{"formula": "CoAg", "sg": "R-3m", "xc": "MACE-MPA-0 (machine-learned potential)", "volume [Å³ per atom]": 15}
{"formula": "LaBiS", "sg": "P4/nmm", "case": "-1.6% biaxial strain in the (001) plane", "xc": "LAK", "remark": "doubtful: the k-mesh, or the interpolation on it, may be too coarse", "density of states within about 0.2 eV of the Fermi level [states/eV per atom]": 0.077}
{"formula": "Ti4FeRh", "sg": "P4/mmm", "case": "-1.5% uniaxial strain along [110]", "xc": "HSE06 hybrid DFT", "density of states within about 0.2 eV of the Fermi level [states/eV per atom]": 0.497}
{"formula": "SrCaMgAl7", "sg": "P-4m2", "xc": "PET-OMat-S (machine-learned potential)", "remark": "without LO-TO splitting", "top optical phonon [cm⁻¹]": 375}
{"formula": "IrCo4Ni3", "sg": "C2/m", "xc": "SOGGA", "density of states within about 0.2 eV of the Fermi level [states/eV per atom]": 1.189, "spin polarisation near the Fermi level [%]": -60.18, "largest spin moment on one atom [μB]": 1.788}
{"formula": "Ba3IrO6", "sg": "C2/m", "case": "+1.2% biaxial strain in the (010) plane", "xc": "r2SCAN meta-GGA", "volume [Å³ per atom]": 17}
{"formula": "SrMgO4", "sg": "C2", "case": "+1.5% biaxial strain in the (100) plane, other dimensions held", "xc": "RS-DDH", "computed band gap [eV]": 6.1}
{"formula": "moissanite-6H (silicon carbide)", "experiment": "refractive index 2.7 (6H)", "xc": "HSE06+BSE", "refractive index at 589 nm with excitons": 2.656}
{"formula": "zirconium monosulfide", "sg": "P6_3mc", "experiment": "ZrS (P4/nmm): volume 19.88 Å³/atom (diffraction)", "xc": "PET-OMat-S (machine-learned potential)", "volume [Å³ per atom]": 22}
{"formula": "paraelectric barium aluminate", "case": "-2.4% biaxial strain in the (0001) plane", "experiment": "BaAl2O4 (P63): optical gap 6.5 eV (roughly, at 10 K, by ultraviolet excitation spectroscopy, on a powder)", "xc": "r2SCAN meta-GGA", "computed smallest direct gap [eV]": 4.857}
{"formula": "AgCd2InSe4", "sg": "Cm", "xc": "PBEsol+D3", "volume [Å³ per atom]": 26}
{"formula": "TiCrNi6", "sg": "Pmm2", "xc": "PET-OMat-S (machine-learned potential)", "energy of formation [eV per atom]": -0.2}
{"formula": "Cs2PdO2", "sg": "Immm", "xc": "DFT (PBEsol)", "transverse speed of sound in a polycrystal [km/s]": 1.906, "elastic Debye temperature [K]": 235.4}
{"formula": "RuNiAl2", "sg": "P4/mmm", "case": "+3% biaxial strain in the (100) plane, other dimensions held", "xc": "v2-sregTM", "density of states within about 0.2 eV of the Fermi level [states/eV per atom]": 0.247, "mean Fermi velocity [10⁵ m/s]": 5.873}
{"formula": "Pt5NiZn4", "sg": "P4/mmm", "xc": "BEEF-vdW", "computed band gap [eV]": 0.0}
{"formula": "HfRh", "sg": "P4/mmm", "experiment": "HfRh (Pm-3m): formation enthalpy -192 kJ/mol (give or take 0.023)", "xc": "TM", "energy of formation [eV per atom]": -0.8}
{"formula": "C26H18Se2", "sg": "P-1", "case": "at 2 GPa", "xc": "r2SCAN+D3(BJ)", "remark": "doubtful: two programs disagree under rVV10", "hole mass (harmonic mean over directions) [m_e]": 2.916}
{"formula": "FeMnNi3", "sg": "Cmcm", "xc": "r2SCAN meta-GGA", "lattice constant a [Å]": 3.336, "lattice constant b [Å]": 18.62, "lattice constant c [Å]": 3.722, "density [g/cm³]": 8.243, "mean distance to the nearest neighbour [Å]": 2.448, "shortest distance from Mn to its first shell of neighbours [Å]": 2.499}
{"formula": "TaNbCo4", "sg": "P-3m1", "case": "P-3m1 order with 38% unlike pairs", "xc": "HSE06 hybrid DFT", "remark": "doubtful: it includes the strain energy of another functional's geometry", "energy of formation [eV per atom]": -0.1}
{"formula": "La4PtO8", "sg": "Cmmm", "case": "at 3 GPa", "xc": "r2SCAN meta-GGA", "computed band gap [eV]": 2.2}
{"formula": "TiNiPt2AlGa", "sg": "Pmm2", "case": "Pmm2 order with 50% unlike pairs", "xc": "r2SCAN meta-GGA", "density of states within about 0.4 eV of the Fermi level [states/eV per atom]": 0.620, "energy relative to the Pmm2 order with 0% unlike pairs [meV/atom]": -5.517}
{"formula": "Ge7Si", "sg": "P-4m2", "case": "+1% uniaxial strain along [100]", "xc": "DFT (PBEsol)", "lowest optical phonon at the zone centre (negative if imaginary) [cm⁻¹]": 67.05}
{"formula": "AlB2N3", "sg": "Cm", "xc": "DFT-LDA", "mean electron mass [electron masses]": 0.96}
{"formula": "Pt4CoRhCu8", "sg": "P2/m", "xc": "MACE-MPA-0 (machine-learned potential)", "volume [Å³ per atom]": 13}